Simulation summary

compound  space group  system  expt.  theory  result
TlBiS2  R-3m  -  -  HSE06+D3  net magnetic moment 0.00 μB per atom
tetragonal Cs2AuSn intermetallic  I-42m  no spin  -  r²SCAN  volume 52.3 Å³ per atom
YHgBr3  P-3  -  -  r²SCAN+rVV10  net magnetic moment 0.00 μB per atom
dolerophanite (Cu2O(SO4))  -  -  volume = 11.94 Å³/atom (diffraction)  r²SCAN  volume 11.9 Å³ per atom
orthorhombic Rb2TeS2  Pmmn  -  -  r²SCAN+rVV10  energy above competing phases 16 meV/atom
LuHgF3  Pm-3m  -  -  r²SCAN+rVV10  formation energy -3.33 eV per atom
tetragonal cobalt oxide (Co3O4)  I-4  -  -  r²SCAN+U  net magnetic moment 0.43 μB per atom
cubic barium zinc plutonium oxide (Ba2ZnPuO6)  Fm-3m  -  -  r²SCAN  formation energy -2.73 eV per atom
TiMnIr2  Fm-3m  -  -  PBE  net magnetic moment 1.22 μB per atom
CsAlS2  P-43m  -  -  r²SCAN  electronic permittivity by r2SCAN 2.85
K2TlBi  Fm-3m  -  -  r²SCAN+rVV10  bulk modulus 20 GPa
orthorhombic calcium lutetium nickel germanide (CaLuNiGe3)  Cmmm  -  -  r²SCAN  volume 19.7 Å³ per atom
orthorhombic Cr3CN  Cmcm  -  -  r²SCAN  computed band gap 0.00 eV
cubic Sr2VSiO6  Fm-3m  no spin  -  r²SCAN  bulk modulus 213 GPa
tetragonal La2BCO2  I4mm  -  -  r²SCAN  largest atomic moment 0.15 μB
thortveitite-type Cd2As2O7  C2/m  -  -  r²SCANh  computed band gap 3.52 eV
PbNiO3  Pnma  -  -  r²SCAN+U  computed least direct gap 0.21 eV
BeCrO4  Cc  -  -  r²SCAN+U  density 2.28 g/cm³; energy above competing phases 16 meV/atom
hexagonal potassium tin arsenide (KSnAs)  P6_3mc  -  volume = 31.21 Å³/atom (diffraction)  r²SCAN+rVV10  volume 31.0 Å³ per atom
orthorhombic barium cobalt oxide (BaCo2O4)  Ama2  -  -  r²SCAN+U  volume 15.6 Å³ per atom
tetragonal potassium gallium iodide (KGaI2)  P4/mmm  -  -  HSE06  computed least direct gap 2.62 eV
EuMg2Bi2  P-3m1  -  -  r²SCAN+rVV10  density 6.67 g/cm³; energy above competing phases -132 meV/atom; cohesive energy 2.95 eV/atom
triclinic gold vanadium chloride (AuVCl6)  P-1  -  -  HSE06  computed band gap 0.94 eV
Th2CoNi  Amm2  -  -  r²SCAN  bulk modulus 102 GPa